Calculated properties

formula; symmetry; system; theory; remark; average volume per atom [A^3/atom]; expt.
trigonal HfSi7C8; P3m1; -; GFN1-xTB (tight binding); -; 12; -
Janus SnSSe; -; -; LDA; -; 23; -
rhombohedral ordered GaSe0.5S0.5; R3m; -; r²SCAN+D3(BJ); -; 23; -
SrLaGaO4; I4mm; -; MACE-MPA-0 (machine-learned potential); -; 14; -
Ba2SnZrO6; P4/mmm; -; PBE+D3(BJ)-ATM; -; 15; -
tetragonal YSi2NbO8; I-4; -0.75% (100) biaxial strain; GGA-PBEsol; -; 10; -
face-centered cubic Pm; -; -; MACE-MPA-0 (machine-learned potential); -; 35; -
cubic CaRuO3; Pm-3m; -; GGA-PBE; not the ground state; 12; CaRuO3 (Pnma): volume 11.29 Å³/atom (diffraction)